{"formula": "Cs8(NO2)(N3)7", "sg": "P4_2cm, no. 101", "xc": "r2SCAN meta-GGA", "E_ST (hole) [eV]": 1.28, "ε_STH − ε_VBM [eV]": 2.93}
{"formula": "Fe2Co", "sg": "P-3m1", "case": "(10-12) surface", "xc": "r2SCAN meta-GGA", "surface energy γ [J/m^2]": 2.81}
{"formula": "SrPt5P3", "sg": "Cmcm, no. 63", "xc": "r2SCAN meta-GGA", "crystal density [g/cm3]": 12.27, "signed distance to the hull of all other phases (positive above) [meV/atom]": 133, "cohesive energy [eV/atom]": 5.18, "DOS at the Fermi level [per eV per atom]": 0.40}
{"formula": "Ni6Ta2Mo2O17 (0001) surface", "sg": "R32, no. 155", "xc": "r²SCAN+U+rVV10", "semilocal IP [eV]": 8.72, "depth of the conduction band minimum below the vacuum level in semilocal DFT [eV]": 5.46}
{"formula": "Fe7Ga (114) surface", "sg": "I4/mmm, no. 139", "xc": "r2SCAN meta-GGA", "surface energy γ [J/m^2]": 2.30}
{"formula": "NbCu3Po4", "sg": "P-43m", "xc": "HSE06 hybrid DFT", "theoretical energy band gap [eV]": 1.22}
{"formula": "Al15V3W22O96", "sg": "P1, no. 1", "xc": "r2SCAN meta-GGA", "crystal density [g/cm3]": 4.90, "signed distance to the hull of all other phases (positive above) [meV/atom]": 39, "cohesive energy [eV/atom]": 6.36}
{"formula": "Al4Ge3O12", "sg": "P2_12_12, no. 18", "xc": "a search for surface states (r²SCAN)", "remark": "may differ on a face or cut of like energy", "semilocal-DFT surface bandgap [eV]": 3.95}
{"formula": "Na2BiSbO6 (010) surface", "sg": "Pnn2, no. 34", "case": "on: anion", "xc": "r2SCAN meta-GGA", "H adsorption energy at an anion site [eV]": -2.61}
{"formula": "MgGaAlTe4", "sg": "I-4", "xc": "r2SCAN meta-GGA", "crystal density [g/cm3]": 4.56, "cohesive energy [eV/atom]": 3.12}
{"formula": "Sc6Ge7Br", "sg": "Cmcm, no. 63", "xc": "r²SCAN+rVV10", "crystal density [g/cm3]": 5.29, "signed distance to the hull of all other phases (positive above) [meV/atom]": 41, "cohesive energy [eV/atom]": 4.83}
{"formula": "Ag3AsS3", "sg": "P2_13, no. 198", "xc": "r2SCAN meta-GGA", "volume [Å^3/atom]": 24.0, "experiment": "Ag3AsS3 (R3c): volume = 20.83 Å³/atom (35 K, diffraction)"}